Simulation summary

Cr2TaNbO8 (Imm2) by PBE+rVV10L+U => net magnetic moment μ 0.50 μB per atom
TiAuAg2(110) surface (P4/mmm, no. 123), 7.1 Å thick layer by PBE => net magnetic moment μ 0.32 μB per atom
FeNiB2(110) surface (Amm2, no. 38), 6.2 Å thick layer by RPBE => net magnetic moment μ 0.15 μB per atom
HfVSe4 (C2/m, no. 12), two-dimensional structure, 1-layer by rSCAN => net magnetic moment μ 0.19 μB per atom
PtNi2, slab model of the (110) surface, ~8 Å thick ({100} of the parent cubic lattice) by PBEsol => net magnetic moment μ 0.54 μB per atom
VF4 (P21/c), sheet, 1 layer by PBE+D3(BJ) => net magnetic moment μ 0.20 μB per atom
Fe2AsCl (P4mm), sheet, 2 layers by PBE+D3(BJ) => net magnetic moment μ 1.19 μB per atom
FeNi (P-6m2, no. 187) by PBE => net magnetic moment μ 1.59 μB per atom; vs measured: FeNi (alloy, Fm-3m): saturation moment per atom 1.64 μB (magnetic induction)
TiPS3 (R-3, no. 148), two-dimensional structure, 3 ML by PBE+D3(BJ) (remark: doubtful) => net magnetic moment μ 0.13 μB per atom
NaCrS2 (sodium chromium disulfide) (P-3m1, no. 164) by PBEsol => net magnetic moment μ 0.75 μB per atom
Fe2Ni, slab model of the (10-10) surface, approx. thickness: 10 Å, orientation: {211} (parent cubic basis), substitution: Mn for outermost Fe by PBE => net magnetic moment μ 2.26 μB per atom
MnSe2 (manganese diselenide) (Pa-3, no. 205) by r2SCAN (remark: not the ground state) => net magnetic moment μ 0.99 μB per atom; vs measured: MnSe2 (P-3m1): saturation moment per atom 1.3 μB (monolayer, film, approximate, MBE-grown on GaSe-seeded GaAs)
MnNiTe2 (R-3m, no. 166) by PBEsol => net magnetic moment μ 0.82 μB per atom
FeNbO4 (Cmmm), (100) surface, 9.8 Å film by PBEsol (remark: not the ground state) => net magnetic moment μ 0.66 μB per atom
MnP (manganese phosphide), slab model of the (001) surface, film thickness ~9 Å by PBE => net magnetic moment μ 0.91 μB per atom
CoAg (P4/mmm, no. 123) by PBE => net magnetic moment μ 0.90 μB per atom
Fe4TeSeO12 (Cmmm) by PBEsol => net magnetic moment μ 0.32 μB per atom
CeLaTeI2 (R3m, no. 160) by PBE+D3(BJ) => net magnetic moment μ 0.24 μB per atom
CdCl2-type cobalt chloride (R-3m, no. 166) by MS2 => net magnetic moment μ 1.00 μB per atom
CeRu2Si2(100) surface (I4/mmm, no. 139), 8.3 Å thick layer by PBEsol => net magnetic moment μ 0.04 μB per atom
NiV2O6 (nickel metavanadate) (C2/m, no. 12), two-dimensional structure, 1-layer by rev-vdW-DF2 => net magnetic moment μ 0.22 μB per atom
Co4C (Pm-3m, no. 221) by PBE => net magnetic moment μ 1.20 μB per atom
YMnAs2(100) surface (P4/nmm, no. 129), 7.7 Å thick layer by RPBE => net magnetic moment μ 0.57 μB per atom
Fe2Si (diiron silicide) (P-3m1, no. 164) by PBE => net magnetic moment μ 0.67 μB per atom
TiFeCl6 (R3) by r2SCAN+rVV10 => net magnetic moment μ 0.50 μB per atom
AgCrSe2 (silver chromium diselenide) (R3m, no. 160), (11-20)-oriented surface, 7.5 Å thick layer by PBEsol => net magnetic moment μ 0.75 μB per atom
Co2AgCu2 (C2/m), (001) surface, 4.3 Å film by RPBE => net magnetic moment μ 0.79 μB per atom
Fe2B (diiron boride) (I4/mcm, no. 140) by LDA => net magnetic moment μ 0.72 μB per atom; vs measured: saturation moment per atom 1.27 μB (extrapolated to 0 K)
CoNi2, slab model of the (0001) surface, approx. thickness: 12 Å, orientation: {111} (parent cubic basis), substitution: Pt for outermost Ni by optB88-vdW => net magnetic moment μ 0.87 μB per atom
Cr2Br5Cl, sheet by PBE => net magnetic moment μ 0.75 μB per atom
vanadium dioxide(R), (100)-oriented surface, 13.7 Å thick layer by vdW-DF-cx => net magnetic moment μ 0.33 μB per atom
MnSiSb2 (P3m1), (11-20) surface, 8.1 Å film by LDA => net magnetic moment μ 0.78 μB per atom